DFT-PBE gives rock-salt TiN (Fm-3m) a volume of 9.7 Å³ per atom. In the lab, TiN (Fm-3m) shows a volume of 9.51 Å³/atom (diffraction).
PET-OMat-S (machine-learned potential) gives tetragonal Ba2TiTaO6 (P4/mmm) a shear modulus (Hill average) of 96.56 GPa, a Young's modulus (Hill average) of 240.6 GPa, an elastic constant C11 of 309.8 GPa, an elastic constant C12 of 95.96 GPa, an elastic constant C13 of 89.73 GPa and an elastic constant C33 of 257.0 GPa.
DFT-PBEsol predicts that hexagonal Zr3Co3Ge2Si (P-6) has a volume of 14.8 Å³ per atom.
DFT-PBEsol predicts that InAlPAs (P3m1) (+1% biaxial strain in the (0001) plane, other dimensions held) has a lowest optical phonon at the zone centre (negative if imaginary) of 59.76 cm⁻¹.
DFT (LDA) gives orthorhombic NbMoTiVSi4 (Pmm2) (-1.2% (010) biaxial strain) a volume of 14.0 Å³ per atom.
HSEsol predicts that a sheet of Sc2PCl2I has a theoretical band gap of 1.72 eV.
DFT-PBEsol predicts that hexagonal AlB2 (P6/mmm) (-4.5% (0001) biaxial strain, out-of-plane dimension fixed) (remark: without LO-TO splitting) has a top optical phonon of 1174 cm⁻¹. As measured, unstrained AlB2 (hexagonal AlB2-type, P6/mmm) has a highest zone-centre phonon of 980 cm⁻¹ (Raman scattering).
DFT-PBE predicts that trigonal PdAuSn2 (P-3m1) has a volume of 22.1 Å³ per atom.
DFT-PBE predicts that tetragonal Sc5In2N7 (I4/mmm) (-1.5% [001] uniaxial strain) has a lattice constant a of 3.241 Å, a lattice constant c of 31.75 Å, a density of 5.500 g/cm³, a mean distance to the nearest neighbour of 2.243 Å, a shortest distance from In to its first shell of neighbours of 2.292 Å and a longest distance from In to its first shell of neighbours of 2.332 Å.
DFT (r2SCAN) gives HfZrTi2Se8 (C222) a volume of 25.0 Å³ per atom.
HSEsol predicts that a sheet of In2TeSe (remark: doubtful) has an electron affinity of 4.09 eV.
MACE-MPA-0 (machine-learned potential) predicts that trigonal CoNi3Cu2Sn6 (P-3m1) has a shear modulus (Hill average) of 38.11 GPa, a Young's modulus (Hill average) of 100.8 GPa, an elastic constant C11 of 136.0 GPa, an elastic constant C12 of 84.32 GPa, an elastic constant C13 of 63.06 GPa and an elastic constant C33 of 156.2 GPa.
revPBE gives tetragonal NiAuMg2 (P4/mmm) (+0.5% (110) biaxial strain) a density of states within about 0.2 eV of the Fermi level of 0.455 states/eV per atom and a mean Fermi velocity of 6.645 10⁵ m/s.
SevenNet-l3i5 (machine-learned potential) gives cubic PtCu3 (Pm-3m) (at the lattice parameters of PtNi3) a bulk modulus of 254 GPa.
DFT (LDA) gives γ-Sn3N4 (at a pressure of 12 GPa) a volume of 12.0 Å³ per atom.
MACE-MPA-0 (machine-learned potential) predicts that monoclinic ZrHfMoSi6 (P2) has a lowest optical phonon at the zone centre (negative if imaginary) of 110.2 cm⁻¹.